DFT results

- rock-salt HfC [Fm-3m], +2% biaxial strain in the (001) plane: r2SCAN computed band gap 0.00 eV
- FeNiP₂Cl₂ [Pm, No. 6], at 6 GPa: PBEsol volume 14.5 Å³/atom
- PbSi₅C₃Ge₃ [P3m1, No. 156]: r2SCAN density of states within about 0.4 eV of the Fermi level 0.262 states/eV per atom
- ordered In₀.₅Al₀.₅Sb [F4̄3m, No. 216]: RPBE volume 34.2 Å³/atom
- ZnP₄ [P4₁2₁2, No. 92]: r2SCAN computed smallest direct gap 1.233 eV
- RbPbIClBr [Pmmm, No. 47]: LDA bulk modulus 29 GPa
- lithium niobite (LiNbO₂), +2% isotropic strain within the (112̄0) plane: AM05 computed band gap 1.47 eV
- SbPbO2 [P63/mmc]: LDA computed band gap 0.00 eV
- ordered Cd₀.₅Hg₀.₅MnS₂ [P3m1, No. 156]: PBEsol (remark: not the ground state) largest spin moment on one atom 4.127 μB
- ordered Ge₀.₂Si₀.₈C [R3m, No. 160], at 2.5 GPa: LDA density of states within about 0.2 eV of the Fermi level 0.159 states/eV per atom
- HfTiN [Cmmm, No. 65], [010] axis strained uniaxially by -3%: PET-OMAD-S (machine-learned potential) energy relative to the unstrained cell 13.18 meV/atom, uniaxial stress, positive in tension -10.54 GPa
- wurtzite MgO: GW (G0W0@PBE) computed smallest direct gap 5.665 eV; vs observed: MgO (rocksalt, Fm-3m): band gap 7.5 eV (approximate value)
- ordered GeSe₀.₅Te₀.₅ [R3̄m, No. 166]: PBE formation energy -0.17 eV/atom
- Pt₂BeSi [Fm3̄m, No. 225]: r2SCAN computed band gap 0.00 eV
- 6H-SiC [P6₃mc, No. 186], initial space group P63mc: PBEsol density 3.223 g/cm³, mean distance to the nearest neighbour 1.885 Å, lattice constant a 3.078 Å, lattice constant c 15.10 Å, shortest distance from Si to another atom 1.884 Å; vs observed: density 3.22 g/cm³ (6H, ceramic, 298 K, hot-pressed SiC-N grade, minor sintering additives, about 0.6 wt% O), a = 3.086, c = 15.117 Å (6H, 298 K)
- LuCoSi [Pnma, No. 62]: PBE lattice constant a 6.668 Å, lattice constant b 4.097 Å, lattice constant c 6.972 Å
- CeCoO₃ [R3̄c, No. 167]: PET-OMat-S (machine-learned potential) elastic constant C11 93.89 GPa, elastic constant C12 152.1 GPa, elastic constant C13 21.05 GPa, elastic constant C33 107.2 GPa, elastic constant C44 27.58 GPa
- TiWO5 [I4mm]: PBEsol volume 17.4 Å³/atom
- CuScO₂ [P4/mmm, No. 123]: r2SCAN (remark: doubtful: it includes the strain energy of another functional's geometry) formation energy -2.02 eV/atom
- quartz-type GaPO₄: SevenNet-0 (machine-learned potential) volume 13.7 Å³/atom; vs observed: volume 12.74 Å³/atom (293 K, diffraction)
- CuGa₂Al₃O₈ [Cm, No. 8], +1.12% shear, axes [001] and [010]: PBE energy relative to the unstrained cell 0.289 meV/atom, shear stress 0.722 GPa
- ordered In₀.₂₅Ga₀.₇₅Te₀.₂₅Se₀.₇₅ [P3m1, No. 156]: PET-OMat-S+D3(BJ) (machine-learned potential) (remark: without LO-TO splitting) highest zone-center phonon frequency 287 cm-1
- layered LiCoO₂ [R3̄m, No. 166], [0001] axis strained uniaxially by +1.5%: r²SCANh computed smallest direct gap 3.313 eV
- ZnSn₅O₆ [Cm, No. 8]: PBE hole mass (harmonic mean over directions) 0.929 m_e